First-principles data

## CaF2-type CoSi2
SevenNet-0 (machine-learned potential) results
mean atomic volume: 12.9 Å³/atom
measured: volume 12.87 Å³/atom (diffraction)

## rhombohedral Sc3InN4 (No. 166)
PET-OMat-S+D3(BJ) (machine-learned potential) results
mean atomic volume: 11.6 Å³/atom